First-principles data

According to hybrid DFT (HSE06), SiTe$_{2}$ (space group Pa$\bar{3}$) (ε_[111] = -1.6%, uniaxial) has a mean atomic volume of 25 A^3/atom.

Experimentally, unstrained IrSn2 (Fm-3m) has a volume of 21.22 Å³/atom (diffraction). According to DFT (LDA), IrSn$_{2}$ (space group Fm$\bar{3}$m) (under biaxial strain of -0.75% in the (110) plane) has a mean atomic volume of 21 A^3/atom.

According to MACE-MPA-0+D3(BJ) (machine-learned potential), C$_{10}$Br$_{8}$N$_{2}$ (space group P2$_{1}$/c) (under 2 GPa pressure) has a mean atomic volume of 19 A^3/atom.

According to DFT (r2SCAN), Sc2AsTe (space group R-3m) has a mean atomic volume of 23 A^3/atom.

At the DFT-PBEsol level, Fe$_{6}$BGe$_{2}$ (space group P$\bar{6}$2m) shows a mean atomic volume of 11 A^3/atom.

According to DFT-PBEsol, Mg$_{2}$Hg$_{6}$S$_{5}$Se$_{3}$ (space group P3m1) (under biaxial strain of -2.4% in the (11$\bar{2}$0) plane) has a mean atomic volume of 25 A^3/atom.

Experiment gives C6H4BrNO (P21/c) a volume of 12.52 Å³/atom (290 K, diffraction). According to MACE-MPA-0+D3(BJ) (machine-learned potential), C$_{6}$H$_{4}$BrNO (space group P2$_{1}$/c) has a mean atomic volume of 13 A^3/atom.

According to DFT (r2SCAN), Ba$_{2}$InBiO$_{6}$ (space group Fm$\bar{3}$m) has a mean atomic volume of 15 A^3/atom.

When WS2 (R3m) is measured, the volume is 17.74 Å³/atom (diffraction). According to rev-vdW-DF2, WS$_{2}$ (space group P$\bar{6}$m2) has a mean atomic volume of 19 A^3/atom.

At the DFT-PBEsol level, MnFe$_{6}$Ni (space group Pmm2) shows a mean atomic volume of 11 A^3/atom.

Experimentally, S (Fddd) has a volume of 26.15 Å³/atom (293 K, diffraction). At the r2SCAN+D3(BJ) level, S (space group C222$_{1}$) (remark: doubtful: it relaxed to a cell whose proportions differ from the given one's by over 8%) shows a mean atomic volume of 25 A^3/atom.

According to DFT (r2SCAN), BeZnPb$_{2}$As$_{4}$ (space group P1) has a mean atomic volume of 25 A^3/atom.

According to DFT-PBEsol, Pb$_{2}$FeBiO$_{6}$ (space group Fm$\bar{3}$m) (remark: doubtful) has a mean atomic volume of 13 A^3/atom.

According to DFT-PBEsol, FePt3Pd12 (space group P4/mmm) (at 10 GPa) has a mean atomic volume of 14 A^3/atom.

At the PET-MAD-S 1.6+D3(BJ) (machine-learned potential) level, C$_{4}$H$_{9}$NO$_{4}$Se (space group Pc) (under 4.5 GPa pressure) shows a mean atomic volume of 8 A^3/atom.

At the DFT (r2SCAN) level, MoMnFeGa (space group P-43m) (remark: doubtful: a missing or small moment may come from starting with too little spin, or none) shows a mean atomic volume of 12 A^3/atom.